First-principles data

* monoclinic ordered Ge₀.₅Si₀.₅O₂ (C2): MACE-MPA-0 (machine-learned potential) V/N 16.5 Å^3/atom
* monoclinic ordered Ga₀.₅Al₀.₅As (Cm): PBE V/N 23.8 Å^3/atom
* cubic LiAg₂Cd (Fm3̄m): PET-OMat-S (machine-learned potential) V/N 18.1 Å^3/atom
* monoclinic Pb₃Cd₂Se₅ (C2/m): r2SCAN V/N 26.9 Å^3/atom
* HfNi4P2 (P42/mnm): r2SCAN V/N 11.9 Å^3/atom
* hexagonal Ag₂BC (P6̄m2): PBEsol V/N 12.7 Å^3/atom
* cubic Fe (Fm3̄m): PET-OMat-S (machine-learned potential) V/N 10.3 Å^3/atom; vs expt.: Fe (Im-3m): volume = 11.76 Å³/atom (298 K, diffraction)
* tetragonal ordered Sn₀.₅Si₀.₅ (I4̄m2): PET-OMAD-S (machine-learned potential) V/N 21.1 Å^3/atom
* orthorhombic TiB (Pnma): LDA V/N 10.2 Å^3/atom; vs expt.: volume = 10.67 Å³/atom (diffraction)
* tetragonal BaCr₂As₂ (I4/mmm): PBEsol (remark: not the ground state) V/N 20.7 Å^3/atom
* scheelite-type LuVO4 (I41/a): PBE+U V/N 11.8 Å^3/atom; vs expt.: LuVO4 (I41/amd): volume = 12.80 Å³/atom (298 K, diffraction)
* rhombohedral Bi₃Fe₃S₈ (R3̄m): PET-OMat-S (machine-learned potential) V/N 23.1 Å^3/atom
* rhombohedral C (R3̄m): LDA V/N 8.8 Å^3/atom; vs expt.: C (Fd-3m): volume = 5.67 Å³/atom (diffraction)
* MgZnSSe (P3m1): SevenNet-0 (machine-learned potential) V/N 23.3 Å^3/atom
* monoclinic Ge₄BiSb₃Se₁₀ (Pm): PET-OMat-S (machine-learned potential) V/N 27.6 Å^3/atom
* orthorhombic CsRbAl₂As₂O₇ (Imm2): MACE-MPA-0 (machine-learned potential) V/N 19.0 Å^3/atom
* monoclinic Bi₂Sb₂Se₃S₃ (Cm): PET-MAD-S 1.6+D3(BJ) (machine-learned potential) V/N 26.5 Å^3/atom
* orthorhombic FeNiB (Ima2): PBEsol V/N 8.6 Å^3/atom
* Sc5AlN6 (P2/m): PBEsol V/N 10.7 Å^3/atom
* hexagonal WS₂ (P6₃/mmc): PBE+D3(BJ) V/N 17.4 Å^3/atom; vs expt.: volume = 17.68 Å³/atom (diffraction)
* AlB2-type LuB₂: rev-vdW-DF2 V/N 11.0 Å^3/atom; vs expt.: volume = 11.26 Å³/atom (diffraction)
* Ni2GeSi (P21): LDA V/N 11.6 Å^3/atom
* orthorhombic In₂O₃ (Pbcn): PBE V/N 12.9 Å^3/atom; vs expt.: In2O3 (R-3c): volume = 12.61 Å³/atom (diffraction)
* alpha-quartz SiO2 (P3221): LDA V/N 11.4 Å^3/atom; vs expt.: volume = 12.56 Å³/atom (298 K, diffraction)